DFT results

r²SCAN+rVV10 gives Sn4GeTe5 (I4) (shear strain of +1.12% between the [100] and [001] directions) a computed smallest direct gap of 0.300 eV.
GGA-PBEsol predicts that Zr2TiNiSi4 (Pm) has a density of states within about 0.2 eV of the Fermi level of 0.488 states/eV per atom, a shear modulus (Hill average) of 37.38 GPa, a Young's modulus (Hill average) of 103.2 GPa, a Poisson's ratio (Hill average) of 0.380, a longitudinal speed of sound in a polycrystal of 5.933 km/s and a transverse speed of sound in a polycrystal of 2.607 km/s.
WC predicts that Ba2CaZn3O3S3 (R3) (remark: doubtful: it includes the strain energy of another functional's geometry) has a formation energy of -1.81 eV/atom.
HSE06 predicts that ZrMoZn4 (F-43m) has a lowest optical phonon at the zone centre (negative if imaginary) of 94.86 cm⁻¹.
LDA gives WC-type niobium mononitride (uniaxially strained by -2% along [11-20]) a density of states within about 0.2 eV of the Fermi level of 0.119 states/eV per atom, an energy relative to the unstrained cell of 7.705 meV/atom and a uniaxial stress, positive in tension of -11.54 GPa.
GGA-PBEsol predicts that Ba2AuAs (R-3m) (remark: doubtful) has a hole mass (harmonic mean over directions) of 0.905 m_e.
HSE06 gives Cs3AgBr2 (I4/mmm) a computed band gap of 2.04 eV.
LDA gives RhRuAl2 (Fm-3m) a volume of 12.9 Å³/atom.
r²SCAN gives ZrRuCo2C (P4/mmm) a highest zone-centre vibration of the computed cell of 775.6 cm⁻¹.
MS1 predicts that ZnInAlS4 (I-4) has a volume of 23.2 Å³/atom.
HSE06 gives Li3ScBi2 (P-3m1) a formation energy of -0.71 eV/atom.
GGA-PBEsol gives ScZr3O (Pm-3m) a formation energy of -1.16 eV/atom.
r²SCAN gives CaCd7O8 (P3m1) (remark: doubtful) a static dielectric constant of 10.3.
PET-OMat-S (machine-learned potential) gives In2GaBi3 (I-4m2) a formation energy of 0.04 eV/atom.
r²SCAN+SOC gives TlPSSe2 (Immm) a formation energy of -0.29 eV/atom.
HSE06 predicts that D022 TaNi3 (I4/mmm) (-2.4% biaxial strain in the (100) plane) (remark: without LO-TO splitting) has a highest zone-center phonon frequency of 269 cm-1.
LDA predicts that Y2Cu2Te (P-6m2) has a volume of 21.7 Å³/atom.
r²SCAN gives β-HgS (F-43m) (+1% biaxial strain in the (001) plane) a volume of 26.1 Å³/atom. Experimentally, unstrained HgS (F-43m) has a volume of 25.05 Å³/atom (diffraction).
HSE06 gives Ga2SbB2P5 (Cm) a mean electron effective mass of 0.37 m_e.
GGA-PBEsol gives Cd3HgTe4 (Pm) (remark: without LO-TO splitting) a highest zone-center phonon frequency of 152 cm-1.
HSE06 gives RbCdSb (P6_3/mmc) a computed smallest direct gap of 0.650 eV.
GGA-PBEsol gives Ca4Nb2S9 (P63/m) a formation energy of -1.50 eV/atom.
r²SCAN gives CaPdSb2O6 (R3) (remark: doubtful: this method may have relaxed the cell to another structure than the given one) a bulk modulus of 47 GPa.
GGA-PBEsol predicts that FrAg3S2 (P-3m1) has a static dielectric constant of 7.4.